Simulation summary

crystal & space group & case & lab value & theory & remark & result \\
\hline
Ta$_{2}$SiC & P4/mmm & - & - & DFT-PBE & - & electronic DOS in a window of about ±0.2 eV centered on the Fermi energy 0.464 states/eV per atom; average electron speed at the Fermi level 6.703 10⁵ m/s; G$_{H}$ 116.3 GPa; polycrystalline Young's modulus (Hill) 294.9 GPa; C11 362.7 GPa; C12 196.4 GPa \\
ordered Zr$_{0.5}$Ti$_{0.5}$O$_{2}$ & P2/c & -2.4% biaxial strain in the (001) plane & - & PET-OMat-S (machine-learned potential) & - & elastic strain energy 11.72 meV per atom; half-trace of the in-plane stress tensor (compression negative) -5.990 GPa \\
rock salt zinc oxide & Fm-3m & - & ZnO (P63mc): band gap 3.44 eV & HSE06@PBE & - & calculated band-gap energy 2.59 eV \\
Sn$_{2}$AlCuO$_{6}$ & R3 & - & - & rigid-ion Morse (force field) & - & frequency of the lowest Γ-point optical mode (negative values denote imaginary frequencies) 81.84 cm-1 \\
GeBi$_{2}$Sb$_{2}$Te$_{7}$ & P3m1 & - & - & rev-vdW-DF2 & - & volume 32.5 Å³/atom \\
VTi$_{3}$O$_{8}$ & Cm & - & - & DFT (LDA) & - & calculated band-gap energy 0.15 eV \\
TiZr$_{2}$HfO$_{8}$ & Cmm2 & -1.5% biaxial strain in the (001) plane & - & PET-OMAD-S+D3(BJ) (machine-learned potential) & - & elastic strain energy 6.087 meV per atom; half-trace of the in-plane stress tensor (compression negative) -5.590 GPa \\
BiSb (bismuth antimonide) & Pm-3m & - & - & DFT-PBEsol & - & formation energy 0.14 eV/atom \\
ordered Hf$_{0.5}$Zr$_{0.5}$N & P4/mmm & - & - & DFT-PBE & - & electronic DOS in a window of about ±0.2 eV centered on the Fermi energy 0.317 states/eV per atom; average electron speed at the Fermi level 9.931 10⁵ m/s; G$_{H}$ 149.5 GPa; polycrystalline Young's modulus (Hill) 373.9 GPa; C11 438.2 GPa; C12 197.8 GPa \\
Sn$_{2}$CGe & Pmn2$_{1}$ & - & - & PBEsol+D3 & - & calculated band-gap energy 0.00 eV \\
ordered Ge$_{0.75}$Si$_{0.25}$ & P-6m2 & - & - & HSEsol & - & calculated direct band gap 0.918 eV \\
Mn$_{2}$Ho$_{5}$B$_{2}$C$_{5}$ & Cmmm & - & - & DFT-PBE & - & lattice parameter a 7.808 Å; length of lattice vector b 14.67 Å; unit-cell edge length c 3.434 Å \\
PtRu$_{9}$ & P-6m2 & -1% biaxial strain in the (10-10) plane & - & PET-MAD-S 1.6 (machine-learned potential) & - & elastic strain energy 4.739 meV per atom; half-trace of the in-plane stress tensor (compression negative) -5.630 GPa \\
Cs$_{2}$Se (cesium selenide) & P6$_{3}$/mmc & at 2 GPa & - & DFT (LDA) & - & volume 34.9 Å³/atom \\
InAl$_{5}$Sb$_{4}$As$_{2}$ & Cm & - & - & DFT (LDA) & - & formation energy -0.24 eV/atom \\
YNaF$_{2}$I$_{2}$ & R3m & - & - & PBE+D3(BJ) & - & formation energy -2.49 eV/atom \\
NbTaNa$_{2}$O$_{6}$ & R3 & - & - & DFT-PBEsol & - & lattice parameter a 5.334 Å; unit-cell edge length c 15.65 Å; density ρ 5.373 g/cc; ⟨d$_{NN}$⟩ 1.999 Å; minimum first-shell distance around Ta 1.914 Å; longest Ta bond length in the first coordination shell 2.094 Å \\
FeB$_{2}$ (iron diboride) & Pnma & +2% biaxial strain in the (010) plane, other dimensions held & - & GW (G0W0 from PBE) & - & calculated band-gap energy 0.52 eV \\
HfTa2NbC4 & Cm & -2.25% biaxial strain in the (001) plane & - & DFT-r2SCAN & - & electronic DOS in a window of about ±0.2 eV centered on the Fermi energy 0.292 states/eV per atom; elastic strain energy 26.81 meV per atom; half-trace of the in-plane stress tensor (compression negative) -17.13 GPa \\
ordered Mg$_{0.25}$Zn$_{0.75}$Se & P3m1 & - & - & DFT-PBE & - & electron band mass 0.11 mₑ \\
Pb4IBr7 & Cm & - & - & AM05 & - & calculated band-gap energy 2.53 eV \\
pyrite-type CdS2 & Pa-3 & +1% uniaxial strain along [111] & - & DFT-r2SCAN & - & calculated band-gap energy 1.48 eV \\
Nd2CuO4 & I4/mmm & - & ordered moment 1.3 μB (for Nd, 0.4 K, neutron diffraction) & DFT-r2SCAN & - & electronic DOS in a window of about ±0.2 eV centered on the Fermi energy 1.220 states/eV per atom; degree of spin polarisation around E$_{F}$ 93.67 %; largest on-site spin moment 2.618 Bohr magnetons \\
Mg2SSe & R3m & - & - & PET-OMAD-S+D3(BJ) (machine-learned potential) & - & total energy with respect to the P-4m2-ordered phase 2.039 meV per atom \\
VNb$_{2}$TaO$_{10}$ & Pm & at 6 GPa & - & DFT (LDA) & - & hole conductivity effective mass (directional harmonic mean) 2.192 mₑ \\
ZrHf$_{2}$SiO$_{8}$ & R3m & - & - & r²SCAN+D3(BJ)-ATM & doubtful: it includes the strain energy of another functional's geometry & formation energy -3.21 eV/atom \\
HfFe$_{2}$BaO$_{6}$ & R3 & - & - & PET-OMat-S (machine-learned potential) & - & volume 12.9 Å³/atom \\
NaVS2 & C2/m & +4.5% biaxial strain in the (001) plane, other dimensions held & - & DFT-PBEsol & - & ⟨d$_{NN}$⟩ 2.560 Å; minimum first-shell distance around S 2.454 Å; longest S bond length in the first coordination shell 2.478 Å \\
ordered Bi$_{2}$Se$_{0.5}$Te$_{2.5}$ & - & sheet, -1% uniaxial strain along a shortest lattice vector & - & PET-OMAD-S (machine-learned potential) & - & elastic strain energy 0.384 meV per atom; uniaxial stress as force per unit width (positive for tension) -0.378 N/m \\
AlIn$_{2}$Sc$_{2}$N$_{5}$ & C2/m & -0.75% uniaxial strain along [010] & - & SCAN & - & calculated band-gap energy 1.96 eV \\
Al$_{2}$Ga$_{2}$P$_{3}$As & Pm & +2.4% biaxial strain in the (100) plane & - & DFT (LDA) & - & hole conductivity effective mass (directional harmonic mean) 0.222 mₑ \\
MgS (magnesium sulfide) & P6$_{3}$mc & - & - & LAK & - & calculated direct band gap 4.573 eV \\